Calculated properties

| Crystal | Symmetry | System | Functional | Remark | Result | experiment |
|---|---|---|---|---|---|---|
| Sr2PbO4-type Cd2SnO4 | - | +0.75% uniaxial strain along [001] | r²SCAN | - | calculated band gap 1.1 eV | - |
| Ni2Co3Pd | P-6m2, #187 | -0.5% biaxial strain in the (11-20) plane | GGA-PBEsol | without LO-TO splitting | ω_max(Γ) 309 1/cm | - |
| Zn2SnSiP4 | I-4, #82 | - | HSE | - | lattice parameter along the a axis 5.533 Å; unit cell dimension c 10.91 Å; ρ 3.990 g cm⁻³; average distance from each atom to its closest neighbor 2.325 Å; average distance from P to its 4 nearest neighbors 2.388 Å | - |
| zincblende CdSe | F-43m, #216 | +1.5% uniaxial strain along [110] | SevenNet-l3i5 (machine-learned potential) | without LO-TO splitting | ω_max(Γ) 161 1/cm | unstrained CdSe (zincblende, F-43m): zone-centre TO phonon 169 cm⁻¹ (300 K) |
| ZrNbSe4 | P2/m, #10 | - | r2SCAN+rVV10 | - | average DOS within approximately ±0.4 eV of the Fermi level 0.442 states/eV per atom | - |
| Y2PdAg | P4/mmm, #123 | +2% biaxial strain in the (110) plane | PET-OMat-S (machine-learned potential) | - | V/N 23 A^3/atom | - |
| Pd5In | P-6m2, #187 | - | HSE | - | heat of formation -0.1 eV per atom | - |
| BeO | I4/m, #87 | +4.5% biaxial strain in the (001) plane | r²SCAN | without LO-TO splitting | ω_max(Γ) 963 1/cm | unstrained BeO (bromellite, P63mc): highest zone-centre phonon 1097 cm⁻¹ (Raman) |
| Ba2Sc2O5 | P4/mmm, #123 | at 9 GPa | CHGNet 0.3.0 (machine-learned potential) | without LO-TO splitting | ω_max(Γ) 693 1/cm | - |
| Ti3Pt | Pm-3n | - | r²SCAN | - | V/N 16 A^3/atom | volume 15.91 Å³/atom (diffraction) |
| Cu2InGaSe3S | P1 | - | HSE | - | calculated lowest direct band-gap energy E_dir 1.255 eV | - |
| NaMg2AlS4 | I-42m | - | r²SCAN | - | frequency of the lowest Γ-point optical mode (negative values denote imaginary frequencies) 116.0 1/cm; ε_∞ (isotropic average) 3.736; mean long-wavelength refractive index 1.933; birefringence (n_e − n_o) 0.017 | - |